Simulation summary

When ZnSnAsP (Cc) is calculated with r2SCAN+rVV10, the mean atomic volume is 23.6 Å^3/atom.
When pyrite-type PdSe2 is calculated with PBE, the mean atomic volume is 20.5 Å^3/atom. In the lab, PdSe2 (Pbca) shows a volume of 21.20 Å³/atom (diffraction).
We ran r²SCAN on Al2ClF5 (I4/mmm) and found that its mean atomic volume is 13.3 Å^3/atom.
When Na2TaNbO6 (R3) is calculated with PBEsol, the mean atomic volume is 11.9 Å^3/atom.
We ran PBE on WSnSi2O8 (I-4m2) and found that its mean atomic volume is 11.0 Å^3/atom.
We ran PBEsol on ordered TaGa0.5Al0.5 (Pmmm) and found that its mean atomic volume is 16.3 Å^3/atom.
We ran PBE on ordered In0.6Al0.4As (Imm2) and found that its mean atomic volume is 27.0 Å^3/atom.
We ran MACE-MPA-0 (machine-learned potential) on ordered In0.5Ga0.5N (Cm) and found that its mean atomic volume is 13.8 Å^3/atom.